Relaxed structures from a DFT study of interstitial Ag in MgF2 (P42/mnm)

They can include metastable forms and reference structures, such as a clean host or a free molecule. Learned potentials proposed many of the starting structures, and made any amorphous part.

A periodic cell (AgF52Mg26, charge -1), relaxed in r2SCAN:
79
Lattice="9.2388 0 -3.0447 0 4.6194 -9.1341 4.6194 9.2388 0" pbc="T T T"
F 10.032 8.237 -10.766
F 8.178 10.092 -10.77
F 10.219 13.096 -10.775
F 8.294 5.518 -10.657
Mg 6.872 6.896 -10.66
Mg 11.505 11.562 -10.661
F 10.132 11.114 -9.348
Mg 4.651 4.54 -9.165
F 7.776 7.833 -9.191
Mg 9.084 9.287 -9.229
F 6.014 10.642 -9.153
F 7.802 12.44 -9.183
Mg 9.209 4.599 -9.137
F 1.37 5.996 -9.137
F 6.006 6.005 -9.107
F 10.638 5.957 -9.147
F 3.201 7.843 -9.128
Mg 4.62 9.235 -9.143
F 12.396 12.485 -9.141
Ag 11.487 9.203 -8.406
F 3.604 5.372 -7.725
F 5.617 8.374 -7.693
F 3.769 10.208 -7.664
F 5.521 3.774 -7.551
F 8.293 5.478 -7.603
Mg 2.308 6.891 -7.612
Mg 6.969 6.941 -7.596
F 8.277 10.107 -7.62
Mg 6.932 11.566 -7.626
Mg 11.515 11.642 -7.562
F 5.492 12.928 -7.614
Mg 11.445 6.796 -7.527
F 13.314 10.561 -7.436
F 9.671 7.776 -7.32
F 3.667 7.39 -6.291
F 3.184 3.225 -6.077
Mg 9.204 4.592 -6.074
Mg 4.539 4.691 -6.1
F 6.012 6.007 -6.088
Mg 4.733 9.189 -6.128
Mg 9.183 9.202 -6.089
F 6.066 10.621 -6.124
F 7.751 3.297 -6.017
F 10.684 5.855 -5.966
F 7.632 7.934 -5.989
F 10.537 10.695 -6.016
Mg 6.858 2.335 -4.551
F 10.09 3.642 -4.57
F 0.891 3.711 -4.559
F 5.476 3.749 -4.562
F 8.303 5.553 -4.575
F 10.105 8.306 -4.552
F 8.297 10.161 -4.572
F 8.276 0.924 -4.542
Mg 2.259 2.286 -4.549
F 3.628 5.459 -4.513
Mg 6.857 6.916 -4.541
Mg 11.519 6.907 -4.523
F 5.482 8.337 -4.504
F 5.949 1.437 -3.06
F 7.768 3.21 -3.053
Mg 9.185 4.59 -3.088
Mg 9.18 9.267 -3.072
F 1.496 1.325 -2.964
F 3.186 3.203 -3.023
Mg 4.571 4.598 -3.029
F 5.941 6.025 -3.045
F 10.601 5.988 -3.031
F 3.22 7.776 -2.957
F 7.799 7.841 -3.034
F 12.441 7.833 -3.044
Mg 13.824 9.24 -3.04
Mg 4.586 9.269 -3.018
F 3.715 0.907 -1.5
Mg 2.31 2.29 -1.489
F 5.491 3.69 -1.531
F 3.698 5.513 -1.493
Mg 6.868 6.937 -1.541
F 5.482 8.328 -1.505

A periodic cell (AgF52Mg26, charge -1), relaxed in r2SCAN with forces of up to 0.11 eV/Å left:
79
Lattice="9.2388 0 -3.0447 0 4.6194 -9.1341 4.6194 9.2388 0" pbc="T T T"
Mg 9.22 4.676 -12.136
F 8.309 5.578 -10.608
Mg 6.877 6.974 -10.63
F 10.11 8.287 -10.633
F 8.335 10.196 -10.63
Mg 11.544 11.556 -10.57
F 10.121 12.946 -10.61
Mg 4.594 4.66 -9.123
Mg 9.251 4.653 -9.113
F 10.648 6.032 -9.111
F 5.984 6.064 -9.13
F 3.211 7.865 -9.091
F 7.785 7.866 -9.132
Mg 9.214 9.238 -9.142
Mg 4.596 9.256 -9.109
F 10.643 10.633 -9.076
F 5.988 10.659 -9.107
F 7.836 12.477 -9.103
F 12.477 12.487 -9.106
F 1.51 5.985 -9.045
F 5.614 3.842 -7.683
F 10.066 8.255 -7.712
F 8.254 10.124 -7.656
F 0.909 3.744 -7.581
F 8.326 5.535 -7.596
F 3.742 5.553 -7.574
Mg 2.333 6.939 -7.559
Mg 6.907 6.921 -7.605
F 5.528 8.34 -7.618
F 3.726 10.168 -7.57
F 13.062 10.232 -7.642
Mg 6.917 11.578 -7.607
Mg 11.567 11.591 -7.589
F 7.846 7.82 -6.151
F 10.294 11.08 -6.19
F 3.253 3.201 -6.124
F 7.828 3.275 -6.072
Mg 4.675 4.577 -6.096
Mg 9.256 4.627 -6.078
F 10.69 5.982 -6.074
F 3.247 7.878 -6.089
Mg 4.662 9.271 -6.097
Mg 9.168 9.254 -6.127
F 6.037 10.701 -6.097
F 6.031 6.035 -6.042
Ag 11.626 9.116 -5.392
F 3.594 5.35 -4.668
F 5.774 8.472 -4.708
Mg 2.36 2.357 -4.563
F 0.921 3.719 -4.553
F 8.331 10.142 -4.559
Mg 6.913 2.41 -4.514
F 10.166 3.744 -4.53
F 5.549 3.803 -4.49
F 8.349 5.513 -4.54
Mg 2.373 6.939 -4.537
Mg 7.02 6.963 -4.542
F 8.667 1.357 -4.357
Mg 11.406 6.816 -4.413
F 9.66 7.848 -4.267
F 3.915 7.415 -3.435
Mg 4.86 9.163 -3.116
F 1.491 1.416 -3.048
F 5.964 1.447 -2.981
F 3.225 3.252 -3.002
F 7.755 3.328 -2.957
Mg 9.215 4.6 -3.001
Mg 4.566 4.74 -3.041
F 6.09 6.006 -3.027
Mg 9.192 9.237 -3.003
F 10.677 5.89 -2.871
F 12.467 7.811 -2.899
F 7.647 7.97 -2.912
F 3.715 0.955 -1.488
Mg 2.297 2.325 -1.479
F 5.486 3.767 -1.504
F 3.658 5.537 -1.456
Mg 6.89 6.934 -1.47
F 5.52 8.365 -1.429

A periodic cell (AgF52Mg26, charge -1), relaxed in r2SCAN with forces of up to 0.10 eV/Å left:
79
Lattice="9.2388 0 -3.0447 0 4.6194 -9.1341 4.6194 9.2388 0" pbc="T T T"
F 8.4 5.55 -10.682
Mg 6.969 6.936 -10.694
F 10.156 8.3 -10.685
F 8.373 10.188 -10.67
Mg 11.635 11.521 -10.654
F 10.197 12.911 -10.701
Mg 4.653 4.571 -9.19
Mg 9.314 4.64 -9.162
F 1.438 6.014 -9.165
F 6.063 6.005 -9.184
F 3.274 7.852 -9.154
F 7.851 7.898 -9.223
Mg 9.271 9.244 -9.166
Mg 4.644 9.286 -9.185
F 10.717 10.562 -9.205
F 6.032 10.676 -9.215
F 7.769 12.499 -9.217
F 12.505 12.476 -9.144
Mg 4.681 13.826 -9.134
F 5.264 3.364 -7.8
F 8.714 5.855 -7.783
F 5.674 8.47 -7.786
F 12.953 10.025 -7.755
F 3.719 5.507 -7.714
Mg 2.353 6.942 -7.662
Mg 6.964 6.993 -7.658
Mg 6.946 11.519 -7.665
Mg 11.608 11.457 -7.654
F 10.168 8.332 -7.642
F 3.792 10.129 -7.615
F 8.36 10.148 -7.65
F 5.552 12.918 -7.625
Ag 6.929 4.666 -6.397
F 1.568 5.955 -6.172
F 8.315 2.642 -6.066
F 3.142 3.212 -6.116
Mg 4.441 4.632 -6.112
Mg 9.455 4.638 -6.076
F 10.777 6.038 -6.085
F 5.51 6.761 -6.068
F 3.188 7.869 -6.146
F 7.856 7.905 -6.116
Mg 4.758 9.072 -6.115
Mg 9.272 9.246 -6.112
F 6.067 10.595 -6.116
F 10.701 10.582 -6.113
Mg 2.322 2.271 -4.575
Mg 6.962 2.278 -4.588
F 0.978 3.724 -4.6
Mg 2.336 6.961 -4.602
Mg 6.934 6.975 -4.613
Mg 11.618 6.969 -4.569
F 10.194 8.331 -4.586
F 8.381 10.162 -4.581
F 5.334 3.487 -4.49
F 10.246 3.742 -4.515
F 3.685 5.516 -4.544
F 8.598 5.747 -4.475
F 12.894 10.029 -4.458
F 5.672 8.505 -4.417
F 7.859 3.26 -3.089
Mg 4.63 4.603 -3.066
F 6.058 5.993 -3.101
F 3.252 7.882 -3.077
F 7.871 7.87 -3.055
Mg 9.284 9.229 -3.068
F 1.451 1.423 -3.012
F 6.073 1.365 -3.034
F 3.182 3.249 -3.034
Mg 9.295 4.659 -3.038
F 10.77 5.994 -3.031
F 12.531 7.809 -3.027
Mg 4.585 9.363 -3.04
F 3.77 0.92 -1.554
F 5.54 3.703 -1.558
F 3.763 5.56 -1.56
Mg 6.933 6.953 -1.593
F 5.532 8.342 -1.564
Mg 2.364 2.306 -1.524

A periodic cell (AgF52Mg26, charge +2, atomic moments summing to 1 μB), relaxed in r2SCAN with forces of up to 0.20 eV/Å left:
79
Lattice="9.2388 0 -3.0447 0 4.6194 -9.1341 4.6194 9.2388 0" pbc="T T T"
F 8.452 5.545 -10.664
Mg 7.11 6.921 -10.67
F 10.145 12.874 -10.697
F 10.081 8.347 -10.639
F 8.344 10.242 -10.617
Mg 11.591 11.539 -10.642
F 7.368 12.504 -9.27
Mg 4.588 6.623 -9.168
F 5.99 10.504 -9.16
Mg 9.238 4.574 -9.108
F 1.414 5.948 -9.133
F 6.293 5.929 -9.124
F 10.64 5.945 -9.091
F 3.111 7.834 -9.106
F 7.839 7.911 -9.118
Mg 9.244 9.275 -9.116
Mg 4.464 9.385 -9.132
F 12.47 12.437 -9.114
F 10.608 10.748 -9.05
Ag 9.224 12.805 -8.709
F 5.363 8.076 -7.798
F 3.82 5.618 -7.666
F 12.991 10.044 -7.652
F 8.361 10.287 -7.654
F 8.423 5.518 -7.566
Mg 2.111 6.896 -7.554
Mg 7.111 6.923 -7.569
Mg 11.515 6.917 -7.584
F 10.114 8.337 -7.615
Mg 6.756 11.444 -7.607
F 5.445 12.852 -7.584
F 3.718 10.115 -7.526
Mg 11.785 11.489 -7.523
F 5.997 3.845 -7.294
F 3.266 3.262 -6.277
Mg 9.295 4.597 -6.061
F 10.647 5.999 -6.067
F 6.053 6.1 -6.091
F 3.165 7.776 -6.123
F 12.378 7.858 -6.09
F 7.818 7.951 -6.087
Mg 4.628 9.089 -6.081
Mg 9.279 9.283 -6.069
F 6.051 10.493 -6.089
F 10.704 10.636 -6.099
F 7.999 3.132 -5.985
Mg 4.673 4.714 -5.991
Mg 2.323 2.275 -4.604
F 0.925 3.64 -4.578
F 8.366 5.584 -4.579
Mg 6.965 6.947 -4.559
Mg 11.509 6.948 -4.562
F 5.49 8.223 -4.551
F 8.391 10.214 -4.556
Mg 6.942 2.291 -4.527
F 5.482 3.642 -4.543
F 10.132 3.72 -4.502
F 3.687 5.521 -4.54
F 10.118 8.337 -4.528
F 12.97 10.136 -4.538
F 6.027 5.861 -3.101
F 6 10.549 -3.106
F 6.069 1.388 -2.967
F 3.133 3.2 -3.032
F 7.803 3.305 -3.029
Mg 4.556 4.539 -3.047
Mg 9.214 4.691 -3.035
F 10.699 5.975 -3.011
F 12.463 7.793 -3.031
F 7.777 7.869 -3.01
Mg 4.58 9.176 -3.049
Mg 9.22 9.259 -3
Mg 2.111 2.256 -1.599
F 3.7 5.53 -1.569
Mg 6.781 6.825 -1.631
F 5.391 8.2 -1.571
F 3.739 1.069 -1.48
F 5.339 3.455 -1.335
Mg 4.619 9.166 -0.013

A periodic cell (AgF52Mg26, charge +2, atomic moments summing to 1 μB), relaxed in r2SCAN with forces of up to 0.14 eV/Å left:
79
Lattice="9.2388 0 -3.0447 0 4.6194 -9.1341 4.6194 9.2388 0" pbc="T T T"
Mg 9.238 4.64 -12.144
F 8.181 10.151 -10.809
Mg 11.515 11.597 -10.682
F 10.161 13.015 -10.678
F 8.281 5.478 -10.621
Mg 6.952 6.89 -10.636
F 10.157 8.387 -10.617
Mg 9.082 9.397 -9.274
F 5.968 10.684 -9.172
F 10.496 10.783 -9.225
Mg 4.603 4.615 -9.109
Mg 9.179 4.566 -9.12
F 5.997 6.028 -9.101
F 10.524 6.041 -9.117
F 3.244 7.819 -9.078
F 7.886 7.812 -9.103
Mg 4.641 9.214 -9.117
F 12.457 12.4 -9.119
F 7.833 12.453 -9.148
F 1.4 6.012 -9.043
F 10.186 8.829 -7.793
F 3.66 10.174 -7.658
F 8.177 10.172 -7.688
F 0.892 3.729 -7.589
F 5.584 3.747 -7.621
Mg 6.876 6.94 -7.628
F 5.553 8.388 -7.572
F 12.89 10.1 -7.603
Mg 11.479 11.494 -7.649
Mg 6.861 11.59 -7.638
F 3.698 5.486 -7.526
F 8.336 5.517 -7.497
Mg 2.315 6.947 -7.533
Ag 10.471 6.978 -7.177
F 7.898 7.842 -6.184
Mg 4.59 9.409 -6.152
Mg 9.115 9.447 -6.151
F 3.269 3.084 -6.092
F 7.815 3.091 -6.112
Mg 4.625 4.44 -6.109
F 6.002 10.688 -6.075
F 10.544 10.726 -6.059
Mg 9.215 4.361 -6.043
F 3.405 7.785 -6.029
F 5.84 6.167 -5.919
F 10.802 5.523 -5.826
F 10.229 8.117 -5.058
F 0.897 3.676 -4.587
F 5.603 3.714 -4.551
F 3.657 5.258 -4.557
F 8.347 5.446 -4.619
Mg 4.386 6.949 -4.598
Mg 7.186 6.961 -4.596
F 5.594 8.425 -4.574
Mg 2.311 2.311 -4.54
Mg 6.931 2.289 -4.538
F 10.086 3.547 -4.487
Mg 11.686 6.836 -4.519
F 8.297 10.072 -4.523
F 12.897 10.127 -4.525
F 5.828 6.181 -3.251
F 5.987 1.389 -3.051
F 10.61 6.044 -3.071
F 3.428 7.711 -3.087
F 12.457 7.854 -3.065
F 1.386 1.442 -3.026
F 3.26 3.106 -2.989
F 7.841 3.183 -3.019
Mg 4.652 4.436 -2.995
Mg 9.259 4.574 -3.05
F 7.898 7.83 -3.049
Mg 9.201 9.299 -2.972
Mg 4.607 9.386 -2.981
F 3.672 0.886 -1.464
F 5.601 3.689 -1.48
F 3.814 5.474 -1.532
Mg 6.872 6.988 -1.538
F 5.538 8.401 -1.534
Mg 2.311 2.27 -1.44

A periodic cell (AgF52Mg26, charge +3), relaxed in HSE06 with forces of up to 0.18 eV/Å left:
79
Lattice="9.2388 0 -3.0447 0 4.6194 -9.1341 4.6194 9.2388 0" pbc="T T T"
Mg 6.915 7.101 -10.698
F 10.108 8.537 -10.71
Mg 11.498 11.372 -10.734
F 8.22 10.193 -10.611
F 10.306 13.04 -10.616
F 8.098 5.366 -10.473
F 12.527 12.343 -9.157
Mg 6.675 4.559 -9.141
Mg 9.454 4.551 -9.123
Ag 3.595 5.304 -9.135
F 1.257 6.134 -9.088
F 10.49 6.149 -9.088
F 5.873 6.245 -9.142
F 3.374 7.321 -9.143
F 7.867 7.843 -9.146
Mg 9.195 9.312 -9.116
Mg 4.724 9.364 -9.143
F 10.588 10.707 -9.13
F 6.025 10.803 -9.13
F 7.927 12.63 -9.131
F 8.07 5.37 -7.82
F 1.008 3.822 -7.668
F 5.687 3.808 -7.655
F 3.601 9.987 -7.673
Mg 11.554 6.958 -7.577
Mg 6.936 7.098 -7.577
F 5.558 8.447 -7.63
F 10.18 8.414 -7.634
F 12.872 10.044 -7.608
F 8.276 10.158 -7.608
Mg 6.926 11.543 -7.556
Mg 2.063 7.125 -7.479
Mg 11.525 11.387 -7.535
F 3.465 5.465 -7.269
F 5.961 6.084 -6.165
F 3.282 3.174 -6.085
F 7.835 3.166 -6.104
Mg 9.135 4.651 -6.114
F 10.523 6.059 -6.143
F 3.203 7.83 -6.101
F 7.883 7.818 -6.083
Mg 4.601 9.239 -6.077
Mg 9.232 9.244 -6.096
F 5.919 10.729 -6.095
Mg 4.743 4.533 -5.997
F 10.549 10.693 -6.037
Mg 2.33 2.274 -4.573
F 3.662 5.485 -4.594
F 8.168 5.512 -4.633
Mg 11.509 6.882 -4.603
Mg 6.87 6.96 -4.583
F 5.546 8.378 -4.579
F 10.237 8.359 -4.639
F 12.887 10.103 -4.55
Mg 6.917 2.295 -4.541
F 5.57 3.723 -4.47
F 0.941 3.751 -4.519
F 10.072 3.874 -4.538
F 8.309 10.091 -4.549
F 1.246 1.465 -3.106
Mg 9.072 4.76 -3.068
F 5.909 6.094 -3.054
F 10.479 6.114 -3.097
F 7.91 7.77 -3.06
Mg 9.355 9.133 -3.134
F 5.998 1.424 -2.972
F 3.174 3.201 -3.015
F 7.889 3.194 -3.049
Mg 4.541 4.65 -3.038
F 3.281 7.741 -3.012
F 12.477 7.728 -3.027
Mg 4.586 9.204 -3.044
Mg 13.743 9.205 -3.047
F 3.458 0.828 -1.865
Mg 2.003 2.447 -1.665
Mg 6.868 6.963 -1.599
F 5.534 3.825 -1.516
F 3.583 5.41 -1.45
F 5.602 8.451 -1.485

A periodic cell (AgF52Mg26, charge +2, net moment 1 μB), relaxed in HSE06:
79
Lattice="9.2388 0 -3.0447 0 4.6194 -9.1341 4.6194 9.2388 0" pbc="T T T"
Mg 6.912 7.107 -10.704
F 10.128 8.483 -10.696
Mg 11.501 11.392 -10.734
F 8.22 10.121 -10.639
F 10.309 13.048 -10.61
F 8.094 5.38 -10.472
Mg 6.68 4.574 -9.136
Mg 9.463 4.591 -9.137
Ag 3.736 5.184 -9.133
F 1.327 6.072 -9.094
F 10.489 6.185 -9.104
F 5.878 6.261 -9.137
F 3.288 7.616 -9.148
F 7.861 7.83 -9.138
Mg 4.595 9.245 -9.143
Mg 9.202 9.288 -9.126
F 5.931 10.686 -9.13
F 10.581 10.705 -9.133
F 7.804 12.406 -9.135
F 12.518 12.357 -9.149
F 8.072 5.378 -7.815
F 0.962 3.787 -7.659
F 5.689 3.811 -7.657
Mg 11.548 6.973 -7.589
Mg 6.927 7.101 -7.56
F 5.534 8.421 -7.602
F 10.173 8.418 -7.62
F 3.61 10.034 -7.634
F 8.257 10.106 -7.606
F 12.89 10.076 -7.596
Mg 6.898 11.504 -7.604
Mg 2.18 7.098 -7.529
Mg 11.518 11.396 -7.541
F 3.494 5.565 -7.198
F 3.258 3.172 -6.111
F 7.833 3.171 -6.109
Mg 9.164 4.629 -6.103
F 5.99 6.073 -6.136
F 10.517 6.073 -6.141
F 7.892 7.801 -6.067
F 3.188 7.889 -6.064
Mg 9.225 9.242 -6.093
Mg 4.604 9.253 -6.068
F 5.922 10.722 -6.089
Mg 4.68 4.575 -6.013
F 10.555 10.685 -6.044
Mg 2.321 2.29 -4.577
Mg 6.912 2.303 -4.55
F 10.098 3.822 -4.553
F 3.661 5.522 -4.561
F 8.205 5.497 -4.618
Mg 6.891 6.947 -4.555
Mg 11.509 6.911 -4.604
F 5.558 8.38 -4.57
F 10.206 8.367 -4.607
F 8.293 10.102 -4.589
F 5.556 3.733 -4.505
F 0.934 3.769 -4.541
F 12.894 10.114 -4.547
F 1.249 1.502 -3.091
F 7.891 3.185 -3.059
F 3.167 3.255 -3.068
Mg 9.127 4.708 -3.069
F 5.929 6.077 -3.051
F 10.505 6.093 -3.096
Mg 9.295 9.179 -3.115
Mg 13.783 9.208 -3.06
F 6.01 1.43 -2.991
Mg 4.548 4.662 -3.042
F 3.253 7.791 -3.021
F 7.904 7.759 -3.031
F 12.461 7.763 -3.029
Mg 4.608 9.227 -3.039
F 3.495 0.932 -1.935
Mg 2.134 2.427 -1.622
F 5.514 3.801 -1.539
F 3.585 5.456 -1.486
Mg 6.862 6.914 -1.542
F 5.569 8.405 -1.507

A periodic cell (AgF52Mg26, charge +1), relaxed in HSE06:
79
Lattice="9.2388 0 -3.0447 0 4.6194 -9.1341 4.6194 9.2388 0" pbc="T T T"
Mg 6.9 7.112 -10.699
F 10.132 8.454 -10.667
F 8.19 10.013 -10.716
Mg 11.504 11.409 -10.738
F 10.325 13.028 -10.646
F 8.099 5.382 -10.486
Mg 9.438 4.607 -9.161
F 3.173 7.828 -9.152
Mg 6.592 4.583 -9.128
Ag 3.645 4.827 -9.135
F 1.303 6.092 -9.093
F 10.511 6.168 -9.117
F 5.925 6.303 -9.137
F 7.87 7.839 -9.136
Mg 4.541 9.231 -9.148
Mg 9.183 9.302 -9.126
F 5.856 10.645 -9.128
F 10.585 10.696 -9.131
F 7.913 11.952 -9.131
F 12.482 12.386 -9.147
F 8.074 5.385 -7.811
F 0.966 3.763 -7.67
F 5.705 3.784 -7.614
Mg 11.538 6.988 -7.607
Mg 2.245 7.086 -7.562
Mg 6.913 7.105 -7.564
F 5.518 8.427 -7.586
F 10.158 8.411 -7.608
F 3.64 10.094 -7.605
F 12.925 10.114 -7.574
Mg 6.876 11.434 -7.6
F 8.212 10.005 -7.539
Mg 11.524 11.402 -7.54
F 3.613 5.785 -7.201
F 3.224 3.209 -6.142
F 7.833 3.176 -6.102
Mg 4.634 4.646 -6.063
Mg 9.166 4.632 -6.112
F 6.04 6.066 -6.107
F 10.516 6.086 -6.144
F 7.902 7.779 -6.052
Mg 9.232 9.217 -6.064
Mg 4.596 9.259 -6.057
F 5.921 10.714 -6.058
F 3.134 7.983 -6.034
F 10.573 10.653 -6.048
Mg 2.319 2.318 -4.57
Mg 6.907 2.31 -4.562
F 5.522 3.736 -4.551
F 0.899 3.766 -4.566
F 10.098 3.785 -4.593
F 8.245 5.5 -4.596
F 3.668 5.571 -4.561
Mg 11.504 6.934 -4.602
F 5.558 8.367 -4.566
F 8.291 10.128 -4.601
F 12.906 10.114 -4.561
Mg 6.918 6.946 -4.541
F 10.168 8.362 -4.548
F 1.292 1.487 -3.074
F 7.889 3.166 -3.075
F 3.111 3.353 -3.11
Mg 9.18 4.64 -3.08
Mg 4.543 4.672 -3.065
F 5.934 6.068 -3.071
F 10.541 6.053 -3.096
Mg 13.8 9.229 -3.06
Mg 9.248 9.254 -3.059
F 6.046 1.431 -3.018
F 3.231 7.832 -3.024
F 7.876 7.797 -2.99
F 12.466 7.781 -3.04
Mg 4.639 9.231 -3.026
F 3.628 1.169 -1.931
Mg 2.213 2.422 -1.586
F 5.498 3.81 -1.562
F 3.606 5.514 -1.523
Mg 6.854 6.834 -1.531
F 5.589 8.378 -1.487

A periodic cell (AgF52Mg26, net moment 1 μB), relaxed in HSE06:
79
Lattice="9.2388 0 -3.0447 0 4.6194 -9.1341 4.6194 9.2388 0" pbc="T T T"
F 8.309 5.515 -10.654
Mg 6.959 6.972 -10.675
F 8.271 10.032 -10.736
Mg 11.575 11.523 -10.657
F 10.246 12.975 -10.746
F 10.166 8.404 -10.628
F 8.207 12.096 -9.278
Mg 4.846 4.577 -9.192
F 6.105 6.03 -9.16
F 3.2 7.873 -9.153
Mg 9.194 4.609 -9.118
F 10.631 6.041 -9.146
F 7.846 7.851 -9.131
Mg 4.626 9.237 -9.141
Mg 9.213 9.277 -9.14
F 6.043 10.609 -9.15
F 10.638 10.64 -9.131
F 12.345 12.504 -9.087
Ag 2.332 4.622 -8.417
F 5.539 3.732 -7.573
F 8.336 5.552 -7.617
Mg 6.934 6.942 -7.595
Mg 11.531 6.934 -7.601
Mg 2.343 7.114 -7.556
F 5.54 8.345 -7.604
F 10.142 8.336 -7.617
F 3.722 10.128 -7.601
F 8.309 10.071 -7.572
F 12.966 10.171 -7.605
Mg 6.901 11.375 -7.556
Mg 11.536 11.533 -7.595
F 4.031 5.897 -7.458
F 5.203 12.614 -7.479
F 3.224 3.205 -6.087
F 7.827 3.228 -6.088
Mg 9.213 4.64 -6.107
Mg 4.654 4.654 -6.06
F 10.615 6.035 -6.112
F 7.847 7.843 -6.074
Mg 4.63 9.233 -6.065
Mg 9.254 9.214 -6.079
F 10.607 10.649 -6.098
F 6.126 5.986 -6.039
F 3.181 7.934 -6.009
F 6.061 10.555 -6.01
F 12.847 10.107 -4.654
Mg 6.901 2.322 -4.587
F 0.896 3.704 -4.571
F 5.519 3.714 -4.552
F 10.201 3.804 -4.649
F 3.7 5.538 -4.56
F 8.351 5.541 -4.558
Mg 6.959 6.934 -4.551
Mg 11.517 6.892 -4.582
F 5.524 8.302 -4.561
F 10.144 8.315 -4.571
F 8.349 10.158 -4.564
Mg 2.317 2.317 -4.549
F 6.035 1.412 -3.051
F 3.234 3.224 -3.055
F 7.854 3.197 -3.09
Mg 9.264 4.581 -3.08
F 6.01 6.024 -3.057
F 12.407 7.809 -3.089
Mg 4.619 9.22 -3.062
Mg 9.25 9.251 -3.063
Mg 13.662 9.264 -3.108
F 1.412 1.386 -3.04
Mg 4.616 4.633 -3.045
F 10.644 5.995 -3.035
F 3.211 7.821 -3.043
F 7.844 7.853 -3.036
Mg 6.951 6.879 -1.551
F 3.765 0.935 -1.522
Mg 2.303 2.35 -1.549
F 5.531 3.715 -1.528
F 3.708 5.523 -1.523
F 5.5 8.309 -1.525
F 1.054 1.735 -0.145

A periodic cell (AgF52Mg26, charge -1), relaxed in HSE06:
79
Lattice="9.2388 0 -3.0447 0 4.6194 -9.1341 4.6194 9.2388 0" pbc="T T T"
F 10.172 8.263 -10.668
F 8.318 10.063 -10.671
Mg 11.56 11.449 -10.653
F 8.329 5.449 -10.627
Mg 6.953 6.858 -10.627
F 10.151 12.854 -10.61
Mg 9.282 4.453 -9.163
F 1.351 6.054 -9.171
F 7.852 7.762 -9.165
F 5.939 10.613 -9.18
F 10.62 10.6 -9.153
F 7.803 12.424 -9.185
Mg 4.609 4.535 -9.124
F 10.661 5.947 -9.104
F 5.982 5.962 -9.124
F 3.256 7.72 -9.14
Mg 4.605 9.146 -9.131
Mg 9.262 9.156 -9.135
F 12.367 12.43 -9.143
F 10.405 8.338 -7.821
F 8.263 10.262 -7.84
F 1.084 3.958 -7.745
F 8.268 5.301 -7.67
F 3.601 9.954 -7.65
Mg 6.767 11.586 -7.689
F 5.504 3.622 -7.601
F 3.667 5.391 -7.601
Mg 6.904 6.831 -7.619
Mg 2.322 6.858 -7.599
F 5.588 8.319 -7.642
F 12.962 10.08 -7.606
Mg 11.543 11.463 -7.632
F 5.339 11.266 -6.401
F 3.364 7.723 -6.155
F 3.262 2.971 -6.092
F 7.833 3.088 -6.081
Mg 4.604 4.511 -6.087
Mg 9.207 4.507 -6.073
F 5.954 5.922 -6.104
F 10.724 5.891 -6.075
Ag 8.881 7.477 -6.104
Mg 4.785 9.298 -6.096
F 10.542 10.655 -6.103
Mg 8.735 9.943 -6.024
F 6.823 9.793 -5.637
F 10.147 3.641 -4.561
F 3.711 5.407 -4.581
Mg 6.872 6.848 -4.557
Mg 2.421 6.892 -4.615
F 12.901 10.061 -4.596
Mg 2.201 2.21 -4.536
Mg 6.9 2.218 -4.538
F 5.525 3.631 -4.547
F 0.944 3.685 -4.507
F 8.234 5.308 -4.509
Mg 11.621 6.859 -4.519
F 5.392 8.135 -4.504
F 10.393 8.319 -4.335
F 8.579 10.452 -4.199
F 10.634 5.941 -3.053
Mg 13.834 9.253 -3.073
F 1.354 1.326 -3.009
F 6.117 1.311 -2.957
F 7.866 3.106 -3.031
F 3.124 3.24 -3.008
Mg 4.599 4.528 -3.032
Mg 9.246 4.521 -3.029
F 5.994 5.932 -3.023
F 3.241 7.725 -3.015
F 12.583 7.711 -2.97
F 7.821 7.788 -3.017
Mg 4.591 9.144 -3.044
Mg 9.302 9.145 -2.987
F 3.714 0.839 -1.49
Mg 2.323 2.247 -1.524
F 5.529 3.628 -1.526
F 3.719 5.437 -1.507
Mg 6.921 6.861 -1.537
F 5.518 8.287 -1.523

A periodic cell (AgF52Mg26, charge +3), relaxed in DD-RSH-CAM with forces of up to 0.18 eV/Å left:
79
Lattice="9.2388 0 -3.0447 0 4.6194 -9.1341 4.6194 9.2388 0" pbc="T T T"
Mg 6.899 7.111 -10.693
F 10.069 8.501 -10.698
Mg 11.507 11.379 -10.734
F 8.258 10.221 -10.627
F 10.336 13.045 -10.621
F 8.1 5.359 -10.457
F 12.498 12.357 -9.153
Mg 6.681 4.559 -9.138
Mg 9.438 4.556 -9.121
Ag 3.558 5.298 -9.132
F 1.247 6.109 -9.083
F 10.516 6.117 -9.08
F 5.917 6.236 -9.144
F 3.353 7.226 -9.133
F 7.831 7.882 -9.148
Mg 9.192 9.324 -9.115
Mg 4.771 9.435 -9.145
F 10.624 10.682 -9.134
F 6.09 10.817 -9.131
F 7.922 12.669 -9.125
F 8.073 5.369 -7.829
F 0.98 3.803 -7.656
F 3.653 10.038 -7.676
F 5.718 3.811 -7.649
Mg 11.547 6.955 -7.573
Mg 6.919 7.109 -7.588
F 5.533 8.447 -7.644
F 10.142 8.393 -7.636
F 12.899 10.06 -7.615
F 8.312 10.184 -7.604
Mg 2.033 7.109 -7.463
Mg 11.537 11.388 -7.533
Mg 6.942 11.546 -7.54
F 3.47 5.442 -7.303
F 5.978 6.085 -6.166
F 3.26 3.187 -6.074
F 7.824 3.168 -6.092
Mg 9.135 4.645 -6.111
F 10.548 6.039 -6.136
F 3.162 7.844 -6.11
F 7.846 7.844 -6.098
Mg 4.597 9.235 -6.08
Mg 9.236 9.241 -6.093
F 5.96 10.704 -6.094
Mg 4.729 4.555 -5.999
F 10.592 10.66 -6.041
Mg 2.33 2.273 -4.572
F 3.688 5.504 -4.579
F 8.207 5.537 -4.633
Mg 11.501 6.886 -4.601
Mg 6.876 6.963 -4.593
F 10.193 8.335 -4.617
F 5.511 8.352 -4.582
F 8.334 10.11 -4.556
Mg 6.914 2.297 -4.542
F 0.909 3.741 -4.527
F 5.54 3.713 -4.489
F 10.041 3.84 -4.542
F 12.907 10.111 -4.543
F 1.266 1.441 -3.111
Mg 9.079 4.752 -3.069
F 5.951 6.074 -3.059
F 10.528 6.067 -3.091
F 7.886 7.792 -3.069
Mg 4.576 9.201 -3.051
Mg 9.34 9.157 -3.128
Mg 13.739 9.185 -3.053
F 6.009 1.432 -2.975
F 3.139 3.209 -3.006
F 7.84 3.227 -3.044
Mg 4.547 4.646 -3.04
F 12.457 7.737 -3.036
F 3.233 7.771 -3.017
F 3.464 0.809 -1.821
Mg 1.978 2.432 -1.679
Mg 6.883 6.964 -1.617
F 5.511 3.827 -1.503
F 3.64 5.462 -1.46
F 5.575 8.422 -1.496
